Crystal; Symmetry; Case; Theory; Remark; Result; observed
antimony triiodide (SbI₃); Cc, #9; -; hybrid DFT (HSE06); -; calculated band gap 2.07 eV; SbI3 (R-3): band gap = 2.1 eV (single crystal, 295 K, optical absorption)
TaRh₂Ir; I4/mmm, #139; -; DFT (r2SCAN); -; "density 16.40 g/cm³; cohesive energy 7.02 eV/atom; states at Fermi level 0.778 per eV per atom"; -
WReO₆; Fm3̄m, #225; -; DFT (PBEsol); -; "mean linear thermal expansion at 300 K in the full quasi-harmonic approximation by PBEsol 0.8 10⁻⁶/K; share of the other modes' expansion at 300 K that stiffening modes cancel, by PBEsol 75 %; thermal pressure coefficient from 300 to 1000 K by PBEsol 1.40 MPa/K"; -
Na₂CaGeO₄; P2₁2₁2, #18; -; DFT (r2SCAN); -; energy of formation -2.20 eV/atom; -
SrCo₂O₄; P2₁/m, #11; temperature: 300; Boltzmann equation in PET-MAD, on a structure that the potential relaxed and DFT didn't; -; "share of the lattice thermal conductivity that is tunnelling between modes at 300 K by the Boltzmann equation in a learned potential 1 %; share of the heat-carrying phonons' scattering that is by four-phonon collisions at 300 K by the Boltzmann equation in a learned potential 3 %; free path beyond which half of the heat is carried at 300 K by the Boltzmann equation in a learned potential 23.1 nm"; -
TlScS₂; P6₃/mmc, #194; -; DFT (r2SCAN); -; net moment 0.00 μB/atom; -
SnSbTe₄; P3̄m1, #164; -; r²SCAN+rVV10; -; volume 32.9 Å³/atom; -
Ba2LaInO5; Pna21; -; DFT (r2SCAN); -; net moment 0.00 μB/atom; -
LiICl4; P-1; -; r²SCAN+D4; -; volume 25.2 Å³/atom; -
RbLuF₄; Cmcm, #63; -; DFT (r2SCAN); -; static permittivity 6.5; -
lithium hydroxide (LiOH); I4₁/acd, #142; -; DFT (r2SCAN); -; "density 1.74 g/cm³; energy above competing phases -76 meV/atom; cohesive energy 3.90 eV/atom"; "LiOH (P4/nmm): cohesive energy = 266.48 kcal/mol (single crystal, atomization enthalpy at 298.15 K); LiOH (tetragonal, P4/nmm): density = 1.46 g/cm³ (298 K)"
potassium tetrafluoroborate (KBF₄); I4₁/amd, #141; -; hybrid DFT (HSE06); -; calculated band gap 10.32 eV; -
CsAuP; C2/m, #12; -; r²SCAN+rVV10; without LO-TO splitting; top optical phonon 394 cm-1; -
BaRhSb₂; Cmcm, #63; -; r²SCAN+rVV10; -; net moment 0.00 μB/atom; -
Ba₃MgGeN₄; Pnna, #52; -; derived from HSE06 and from r²SCAN's bands fitted to HSE06's (with spin-orbit coupling); -; calculated band gap with spin-orbit coupling 2.37 eV; -
InPS₄; I4̄, #82; -; the Bethe-Salpeter equation (on r²SCAN's bands); -; "binding energy of the lowest singlet exciton by the Bethe-Salpeter equation 0.275 eV; height of the first bright exciton above the lowest singlet 39 meV; total oscillator strength of the first bright exciton 0.93 per nm³; best-polarised oscillator strength of the first bright exciton 2.8 per nm³"; -
Li₄UO₅; I4/m, #87; -; hybrid DFT (HSE06); -; net moment 0.00 μB/atom; -
MgNiPdSn2; P3m1; -; DFT (r2SCAN); -; net moment 0.00 μB/atom; -
ZnSnTeO₆; P312, #149; -; DFT (PBE); -; volume 12.2 Å³/atom; -
Pd5InSb; P4/mmm; -; DFT (PBE); -; net moment 0.00 μB/atom; -
NbRhZn₂; F4̄3m, #216; -; DFT (r2SCAN); -; "density 9.25 g/cm³; energy above competing phases 85 meV/atom; cohesive energy 4.03 eV/atom; states at Fermi level 0.07 per eV per atom"; -
LiMg₃GaO₅; Cm, #8; -; a calculation of effective masses (r²SCAN on HSE06's structure, without spin-orbit coupling); -; "hole mass in the lightest direction 2.56 mₑ; hole mass in the heaviest direction 2.82 mₑ; holes' distance to the next band at their edge 0.34 eV; electrons' least distance to the next band, among the states near their edge 4.71 eV; holes' least distance to the next band, among the states near their edge 0.00 eV"; -
Ni₆HgIn₅; Pmmm, #47; -; r²SCAN+rVV10; -; volume 16.8 Å³/atom; -
GeBrF₃; I4mm, #107; -; hybrid DFT (HSE06); -; calculated least direct gap 2.91 eV; -
alpha-lead orthovanadate; C2, #5; -; r²SCAN+rVV10; -; net moment 0.00 μB/atom; -
SrTiSi₂O₇·3H₂O; P1, #1; -; DFT (r2SCAN); -; "density 3.03 g/cm³; cohesive energy 5.11 eV/atom"; -
KTlNb₂O₆; R3m, #160; -; DFT (r2SCAN); -; energy of formation -2.52 eV/atom; -
LaMgAsI₂; P2/m, #10; -; r²SCAN+rVV10; -; "hole mass in the heaviest direction 36.02 mₑ; holes' distance to the next band at their edge 0.15 eV; electrons' least distance to the next band, among the states near their edge 1.14 eV; holes' least distance to the next band, among the states near their edge 0.05 eV; distance from the electrons' edge to the other spin's 0.00 eV; distance from the holes' edge to the other spin's 0.00 eV"; -
ZnGeTeO₆; P312, #149; -; DFT (r2SCAN); -; "density-of-states mass of the electrons 0.287 mₑ; electron mass in the lightest direction 0.275 mₑ; electron mass in the heaviest direction 0.332 mₑ; electrons' distance to the next band at their edge 3.85 eV; density-of-states mass of the holes 12.709 mₑ; hole mass in the lightest direction 1.522 mₑ"; -
lead iodide (PbI₂); Pmma, #51; -; r²SCAN+rVV10; -; volume 42.9 Å³/atom; PbI2 (R-3m): volume = 41.84 Å³/atom (diffraction)
La₄PdTl₁₂; P4/mmm, #123; -; DFT (r2SCAN); -; energy of formation -0.41 eV/atom; -
TcH; R3̄m, #166; -; DFT (r2SCAN); -; net moment 0.00 μB/atom; -